Calculated properties

3R-WS2 [R3m] by evGW0@r²SCAN => calculated min. direct gap 2.503 eV [experiment: smallest direct gap = 2.06 eV (3R, 77 K, A exciton transition energy, exciton binding not added)]
Sc2Se3 [Fddd] by N12 => calculated min. direct gap 0.609 eV [experiment: band gap = 2.13 eV]
monoclinic Ga3 N2 P1 [C2] by DFT-r2SCAN => calculated min. direct gap 1.329 eV
tetragonal Ag2 Ge1 Mg1 Se4 [I-4], (100) surface plane, t_film = 8.9 Å by DFT-HSE06 => calculated min. direct gap 2.063 eV
tetragonal Cl2 Rb1 [I4/mmm] by DFT-HSE06 => calculated min. direct gap 4.250 eV
marrite (AgPbAsS3), (001) surface plane, t_film = 7.3 Å by HISS+SOC => calculated min. direct gap 2.158 eV
triclinic I4 In1 Li1 O12 [P-1] by HSE06+D3 => calculated min. direct gap 4.818 eV [experiment: band gap = 4.27 eV (optical diffuse reflectance)]
rhombohedral Ca1 I1 Te1 Tl1 [R3m], two-dimensional (2D) nanosheet, 1L nanosheet by DFT-HSE06 => calculated min. direct gap 3.136 eV
rhombohedral Cl2 Fr1 K1 [R-3m], (11-20) surface plane, t_film = 9.3 Å by DFT-HSE06 => calculated min. direct gap 5.207 eV
Cs2AuH5 [I4mm], (100) surface, 15.5 Å film by DFT-r2SCAN => calculated min. direct gap 1.614 eV
trigonal ordered Si0.5Sn0.5 [P-3m1], (10-10) surface plane, slab thickness 11.0 Å, H-passivated by DFT (LDA) => calculated min. direct gap 0.793 eV
orthorhombic BeSiN2 [Pna21], (010) surface, 5.7 Å film by HSE12s => calculated min. direct gap 5.552 eV